First-principles data

AlN, thin film exposing the (112̄0) face, about 8 Å thick, with scandium in place of the outermost aluminum / PBE / mean nearest-neighbour (NN) spacing 1.927 Å / vertical height h between the lowest and highest atoms 6.656 Å / distance from a substituted site to the nearest host atom in the film 2.040 Å
InP, Hg-for-In substitution (Hg_{In}), substitution level 1/16 / r²SCAN / cell parameter a 5.901 Å / avg. dopant–NN distance (4 neighbors) 2.553 Å / relative change in volume per atom -0.211 %
YSeH in P6̄m2, biaxially strained by +0.5% in the ordered crystal's own (0001) plane / PBE / calculated widest band gap in the vicinity of the Fermi level 1.463 eV / calculated HOMO-LUMO energy gap ΔEHL 1.463 eV
HfZrTiS₆ in R3 / r2SCAN+D3(BJ) / calculated direct band gap 1.267 eV
Hf₂ZrS₄Se₂ in C2/m / r2SCAN+D3(BJ) / compression modulus 36 GPa
ordered Hf₀.₅Zr₀.₅(112̄0) surface in P6̄m2, 9.5 Å slab / PBEsol / surface formation energy 1.93 J/m²
ordered W₀.₅Mo₀.₅Se₂ in Pmmn, nanosheet, layer count 2 / HSE06@PBE / calculated energy band gap 1.75 eV [expt.: W0.5Mo0.5Se2 (monolayer, P63/mmc): optical gap 1.63 eV (monolayer, 12 K, photoluminescence)]
Ta2NbGe6 in C222, (001) surface, 13.5 Å film / PBEsol / surface formation energy 2.05 J/m²
scheelite-type SrMoO₄(001) surface in I4₁/a, 12.2 Å slab / PBE / mean nearest-neighbour (NN) spacing 1.916 Å / extent of the slab's atomic coordinates along the surface normal 11.02 Å / smallest interatomic separation 1.764 Å
CuO in P42/mmc / rSCAN / average DOS within approximately ±0.2 eV of the Fermi level 0.551 states/eV per atom / mean Fermi velocity ⟨vF⟩ 2.974 10⁵ m/s
BeZnS2 in P3m1, neutral Be-on-Zn antisite, under -3% of biaxial strain in the (0001) plane, 36-atom cell / PW91 / calculated widest band gap in the vicinity of the Fermi level 2.918 eV / calculated HOMO-LUMO energy gap ΔEHL 2.918 eV
AuCuAl₂(001) surface in P2₁/m, 6.3 Å slab / PBEsol / mean nearest-neighbour (NN) spacing 2.467 Å / extent of the slab's atomic coordinates along the surface normal 5.448 Å / smallest interatomic separation 2.417 Å
Ru₂Pt in R32, neutral vacant Ru site (Va_{Ru}) (next to 4 Pt and 8 Ru), supercell of 24 atoms / PBEsol / average DOS within approximately ±0.4 eV of the Fermi level 1.117 states/eV per atom
Pb₃SiC₂, F-for-C substitution (F_{C}) (4-fold site) in a sheet, substitution level 1/8 / LDA (remark: doubtful) / average DOS within approximately ±0.4 eV of the Fermi level 0.283 states/eV per atom
niccolite (NiAs) / PBE / average DOS within approximately ±0.2 eV of the Fermi level 0.598 states/eV per atom / mean Fermi velocity ⟨vF⟩ 5.244 10⁵ m/s
LiGaS₂, thin film exposing the (112̄0) face, roughly 8 angstroms thick, using the ordered phase's crystallographic axes, outermost sulfur atoms replaced by selenium / PBEsol / ionization potential 6.00 eV